## CNNbTi [P-6m2]
r2SCAN meta-GGA results
volume per atom: 10.8 Å³/atom

## Ga2Se2Te [I41md], +0.5% [001] uniaxial strain
r2SCAN meta-GGA results
volume per atom: 29.3 Å³/atom
lab value: unstrained Ga2Se2Te (I41md): volume 28.26 Å³/atom (diffraction)

## O4SnTi [I-4m2]
rigid-ion Morse (force field) results
volume per atom: 12.3 Å³/atom

## MoPd2 [Cmcm]
SCAN results
remark: doubtful: it includes the strain energy of another functional's geometry
ΔHf: -0.10 eV atom⁻¹

## InPt2W [P4/mmm]
DFT (PBEsol) results
stiffness matrix element C33: 280.3 GPa
stiffness matrix element C44: 30.64 GPa
direction-averaged Drude plasma frequency: 5.558 eV
Drude plasma frequency for light polarized in the basal plane: 5.551 eV
Drude plasma frequency for light polarized along c: 5.572 eV
ρ0λ averaged over transport directions: 10.84 10⁻¹⁶ Ω m²

## BrI2La [Cmcm]
HSE06+D3 results
unit-cell edge length a: 4.344 Å
lattice constant b: 14.16 Å
c: 9.941 Å
crystal density: 5.135 g/cm^3
avg. NN distance rNN: 3.125 Å
shortest I–X distance (X in the first shell): 3.299 Å

## RhSn2 [I4/mcm]
DFT (PBEsol) results
min. optical phonon freq. at Γ (imag. as negative): 92.96 cm-1

## As2Cr3O2Sr2 [I-4m2]
PBEsol+SOC results
mean density of states in a window of roughly ±0.2 eV centred on EF: 0.452 states/eV per atom
largest atomic spin magnetic moment: 3.147 μ_B
maximum absolute local orbital moment: 0.040 μ_B
lab value: As2Cr3O2Sr2 (I4/mmm): ordered moment 3.34 μB (for Cr, neutron powder diffraction)

## Al2SSe3Tl2 [P3m1], (0001) plane strained biaxially by -1%
r2SCAN meta-GGA results
min. optical phonon freq. at Γ (imag. as negative): 30.89 cm-1

## lead(IV) sulfide [R-3m]
r2SCAN+D3(BJ) results
remark: doubtful: it relaxed to a cell whose proportions differ from the given one's by over 8%
volume per atom: 24.2 Å³/atom

## HgZn4S5 [I-4], +1.6% biaxial strain in the (001) plane, other dimensions held
HSE06 hybrid DFT results
theoretical band gap: 2.43 eV

## BTe [Fmm2]
PBEsol+D3(BJ) results
remark: without LO-TO splitting
top zone-centre optical mode: 973 cm-1